Formula; Symmetry; Case; expt.; Theory; Remark; Result
zinc-blende SnSb; -; -; -; DFT-r2SCAN; doubtful; energy relative to the P6/mmm structure 73.14 meV/atom
TiSi2TaC4; P3m1, no. 156; -; -; DFT-PBE; -; volume 12.2 Å³ per atom
NbRuCoNi; Pmmm; -; -; DFT-PBE; -; volume 13.1 Å³ per atom
delta′-Ti2N; I4_1/amd, no. 141; -1.5% (001) biaxial strain; -; DFT-r2SCAN; -; theoretical band gap 0.00 eV
Cd3S2Se; Cm, no. 8; -; -; TPSS; -; hole mass (harmonic mean over directions) 0.326 m_e
HfTa2NbN4; P-6m2, no. 187; 20% unlike-species pairs, P-6m2 ordering; -; MACE-MPA-0 (machine-learned potential); -; "shear modulus (Hill average) 167.6 GPa; Young's modulus (Hill average) 430.4 GPa; highest zone-centre vibration of the computed cell 627.5 cm⁻¹; energy relative to the P3m1 order with 20% unlike pairs -1.409 meV/atom"
Ag5In3Sb4; Pmm2, no. 25; -; -; revPBE+D3(BJ); doubtful: it includes the strain energy of another functional's geometry; formation energy 0.09 eV per atom
BaFe2TiO6; R3, no. 146; -; -; rigid-ion Morse (force field); -; bulk modulus 153 GPa
ScTeCl; -; nanosheet, uniaxially strained in-plane by +3.6%, normal to a shortest lattice vector; -; DFT-PBEsol; -; ionization potential 6.90 eV
HfAl; P4/mmm, no. 123; -; -; MACE-MPA-0 (machine-learned potential); -; volume 18.6 Å³ per atom
GaAlO3; R32, no. 155; in the unit cell of InAlO3; GaAlO3 (alloy, R-3c): band gap = 6.45 eV (film, XPS energy-loss onset); revPBE; -; theoretical smallest direct gap 2.872 eV
LuOs2Si2; I4/mmm; on the lattice of LaOs2Si2; -; revTPSS; -; density of states within about 0.2 eV of the Fermi level 0.641 states/eV per atom
Cu2NF; P-4m2, no. 115; -; -; PET-OMat-S (machine-learned potential); -; volume 11.9 Å³ per atom
PbCaZr2O6; P4/mmm; -; -; DFT (LDA); -; formation energy -3.08 eV per atom
AuCl; P6_3mc, no. 186; -; -; DFT-PBEsol; without LO-TO splitting; highest zone-center phonon frequency 309 cm⁻¹
TbNi10Si2; P4/nmm, no. 129; -; a = 8.197, c = 4.667 Å (diffraction); DFT-PBE; -; "lattice constant a 8.166 Å; lattice constant c 4.667 Å"
CdZnS2; Pmc2_1, no. 26; -; -; Stillinger-Weber (force field); -; bulk modulus 71 GPa
In2PAs; P-4m2, no. 115; -; -; MACE-MPA-0 (machine-learned potential); -; "shear modulus (Hill average) 24.39 GPa; Young's modulus (Hill average) 64.56 GPa; energy relative to the P3m1 structure -0.40 meV/atom; Poisson's ratio (Hill average) 0.323; Vickers hardness (empirical estimate) 3.683 GPa; longitudinal speed of sound in a polycrystal 4.341 km/s"
AlH3; R-3c, no. 167; at 4.5 gigapascals; -; PW91; -; lowest optical phonon at the zone centre (negative if imaginary) 303.7 cm⁻¹
BaSrF4; R-3m, no. 166; -; -; PET-MAD-S 1.6 (machine-learned potential); -; lowest optical phonon at the zone centre (negative if imaginary) 81.22 cm⁻¹
HfWO5; I4mm; at 9 GPa; -; DFT-PBE; doubtful; hole mass (harmonic mean over directions) 1.631 m_e
InAlSb2; P-4m2, no. 115; -; -; DFT-PBEsol; -; theoretical smallest direct gap 0.487 eV
Li6TeO6; R-3, no. 148; -; -; DFT-PBE; doubtful; hole mass (harmonic mean over directions) 5.774 m_e
W3S4Se2; -; nanosheet, both in-plane lattice constants changed by +2.4%; -; CHGNet 0.3.0 (machine-learned potential); -; "energy relative to the unstrained cell 13.99 meV/atom; mean in-plane stress, positive in tension 2.930 N/m"